DFT results

According to GGA-PBEsol, Ba2TbSbO6 [Fm-3m] has a unit cell dimension a of 8.426 Å. Experimentally, it has a = 8.452 Å (diffraction). At the r²SCAN level, the N_S defect (next to 2 Mo and 1 W) in a sheet of WMoS2Se2 (1 in 12) shows a unit cell dimension a of 3.240 Å, a length of lattice vector b of 5.615 Å, a vertical height h between the lowest and highest atoms of 3.433 Å, an average nearest-neighbor distance at the 3-coordinate dopant site of 2.001 Å and a per-atom area change ΔA/A0 of -0.533 %. According to r²SCAN, YGaAl2N4 [Pm] has a unit cell dimension a of 5.269 Å, a length of lattice vector b of 3.283 Å and a unit-cell parameter c of 5.747 Å. At the r²SCAN level, the Fe_Zn defect in ZnGeO3 ilmenite (1 in 8) shows a unit cell dimension a of 4.970 Å, a unit-cell parameter c of 13.88 Å, an average nearest-neighbor distance at the 3-coordinate dopant site of 2.032 Å and a volume change per atom of 0.385 %. At the HSE level, Bi2S2Se [Immm] shows a unit cell dimension a of 4.096 Å, a length of lattice vector b of 5.529 Å, a unit-cell parameter c of 13.25 Å, a calculated density of 6.208 g cm⁻³, an average nearest-neighbor distance of 2.815 Å and a shortest interatomic contact of 2.786 Å. At the HSE level, MgCdSe2 [Cm] shows a unit cell dimension a of 14.19 Å, a length of lattice vector b of 4.284 Å, a unit-cell parameter c of 7.391 Å, a calculated density of 4.426 g cm⁻³, an average nearest-neighbor distance of 2.597 Å and an interaxial angle β in the conventional cell of 100.1 deg. According to r²SCAN, Ti3MoZn2 [Cmmm] has a unit cell dimension a of 4.402 Å, a length of lattice vector b of 13.05 Å, a unit-cell parameter c of 3.232 Å, a calculated density of 6.623 g cm⁻³, an average nearest-neighbor distance of 2.680 Å and an average distance d_avg from Ti to the 14 nearest atoms of 2.901 Å. According to r²SCAN, HfRuGa5 [P4/mmm] has a unit cell dimension a of 4.184 Å and a unit-cell parameter c of 6.667 Å. At the r²SCAN level, the Ta_Sc defect in YScCu2Ga2 [P-3m1] (1 in 6) shows a unit cell dimension a of 4.245 Å, a unit-cell parameter c of 6.777 Å, an average nearest-neighbor distance at the 12-coordinate dopant site of 2.805 Å and a volume change per atom of -0.889 %. According to r²SCAN, the Ga_In defect (12-fold site) in BaPt4In6 [P-6m2] (1 in 18) has a unit cell dimension a of 7.810 Å, a unit-cell parameter c of 4.439 Å, an average nearest-neighbor distance at the 12-coordinate dopant site of 3.098 Å and a volume change per atom of -0.884 %. According to r²SCAN, Zr2PtAu3 [P4mm] has a unit cell dimension a of 3.558 Å and a unit-cell parameter c of 8.708 Å. At the GGA-PBEsol level, the Nd_La defect in rhombohedral perovskite LaGaO3 (12.5% Nd) shows a unit cell dimension a of 5.517 Å, a unit-cell parameter c of 13.25 Å, an average nearest-neighbor distance at the 3-coordinate dopant site of 2.351 Å and a volume change per atom of -0.362 %. At the r²SCAN level, beta-ZnP2 [P21/c] shows a unit cell dimension a of 8.810 Å, a length of lattice vector b of 7.264 Å and a unit-cell parameter c of 7.534 Å. Measurements on it find a = 8.863, b = 7.288, c = 7.56 Å (on the paper's own axes). At the rVV10 level, the Se_Cl defect (site 2 of 2) in Ti2HgCl4 [P-1] (1 in 16) shows a unit cell dimension a of 3.309 Å, a length of lattice vector b of 5.913 Å, a unit-cell parameter c of 9.158 Å, an average nearest-neighbor distance at the 3-coordinate dopant site of 2.575 Å and a volume change per atom of 1.092 %. At the r²SCAN level, the Hg_Zn defect (4-fold site) in CrZnSF5 [P1] (1 in 4) shows a unit cell dimension a of 6.060 Å, a length of lattice vector b of 7.043 Å, a unit-cell parameter c of 7.198 Å, an average nearest-neighbor distance at the 4-coordinate dopant site of 2.334 Å and a volume change per atom of 1.095 %. At the r²SCAN level, HfCoSi [Pnma] shows a unit cell dimension a of 6.362 Å, a length of lattice vector b of 3.808 Å and a unit-cell parameter c of 7.036 Å. At the r²SCAN level, Al substituting for Sn in ZnSnSb2 [I-42d] (1 in 10) shows a unit cell dimension a of 6.288 Å, a unit-cell parameter c of 12.61 Å, an average nearest-neighbor distance at the 4-coordinate dopant site of 2.684 Å and a volume change per atom of -1.171 %. At the r²SCAN level, PdPtNi2GeTi [P4mm] shows a unit cell dimension a of 3.618 Å, a unit-cell parameter c of 6.398 Å, a calculated density of 10.70 g cm⁻³, an average nearest-neighbor distance of 2.448 Å, an average distance d_avg from Pd to the 13 nearest atoms of 2.875 Å and an average distance d_avg from Pt to the 13 nearest atoms of 2.868 Å. At the r²SCAN level, the In_Hg defect (site 1 of 4) in Cd3Hg4Te7 [Cm] (1 in 8) shows a unit cell dimension a of 33.20 Å, a length of lattice vector b of 4.691 Å, a unit-cell parameter c of 6.579 Å, an average nearest-neighbor distance at the 4-coordinate dopant site of 2.866 Å and a volume change per atom of 1.278 %. According to r²SCAN, Ta substituting for Hf in HfPtGa6 [R-3m] (12.5% Ta) has a unit cell dimension a of 8.642 Å, a unit-cell parameter c of 6.757 Å, an average nearest-neighbor distance at the 6-coordinate dopant site of 2.701 Å and a volume change per atom of -0.523 %. At the r²SCAN level, MgRhCoSi [F-43m] shows a unit cell dimension a of 5.812 Å. At the HSE level, GeSe2 [I-42d] shows a unit cell dimension a of 6.013 Å and a unit-cell parameter c of 9.518 Å. In experiments on it, a = 5.731, c = 9.691 Å (powder X-ray diffraction). At the r²SCAN level, the Fe_As defect (8-fold site) in NbAs2 [C2/m] (1 in 24) shows a unit cell dimension a of 9.379 Å, a length of lattice vector b of 3.409 Å, a unit-cell parameter c of 7.844 Å, an average nearest-neighbor distance at the 8-coordinate dopant site of 2.817 Å and a volume change per atom of -0.192 %. At the r²SCAN level, the Ga_Pt defect in A15 Mo3Pt (1 in 8) shows a unit cell dimension a of 4.980 Å, an average nearest-neighbor distance at the 12-coordinate dopant site of 2.759 Å and a volume change per atom of -0.283 %. At the r²SCAN level, Rb2TlInO4 [P2/m] shows a unit cell dimension a of 5.932 Å, a length of lattice vector b of 3.416 Å and a unit-cell parameter c of 6.705 Å. According to r²SCAN, MgCdZn3Te5 [Imm2] has a unit cell dimension a of 4.419 Å, a length of lattice vector b of 4.424 Å and a unit-cell parameter c of 31.56 Å. At the GGA-PBEsol level, trigonal ErH3 shows a unit cell dimension a of 6.175 Å and a unit-cell parameter c of 6.401 Å. According to r²SCAN, As substituting for O (site 2 of 4) in Ti3SnO8 [P2] (1 in 16) has a unit cell dimension a of 4.588 Å, a length of lattice vector b of 5.829 Å, a unit-cell parameter c of 5.144 Å, an average nearest-neighbor distance at the 3-coordinate dopant site of 2.248 Å and a volume change per atom of 7.329 %. At the r²SCAN+D3(BJ) level, the Sb_Sn defect (next to 3 S and 3 Se) in SnGeSSe3 [P3m1] (25% Sb) shows a unit cell dimension a of 3.673 Å, a unit-cell parameter c of 24.35 Å, an average nearest-neighbor distance at the 6-coordinate dopant site of 2.681 Å and a volume change per atom of -0.134 %. At the r²SCAN level, Y4Ag3Zn [P4/mmm] shows a unit cell dimension a of 3.602 Å and a unit-cell parameter c of 14.49 Å. According to GGA-PBEsol, a (100)-oriented film of FePt2Ni (about 9 Å thick) has a unit cell dimension a of 3.724 Å, a length of lattice vector b of 7.618 Å, an average nearest-neighbor distance of 2.565 Å and a vertical height h between the lowest and highest atoms of 7.434 Å. At the r²SCAN+D3(BJ) level, TaPt2Se5Te [Cm] shows a unit cell dimension a of 13.53 Å, a length of lattice vector b of 3.643 Å, a unit-cell parameter c of 8.513 Å, a calculated density of 8.955 g cm⁻³, an average nearest-neighbor distance of 2.520 Å and an interaxial angle β in the conventional cell of 104.8 deg.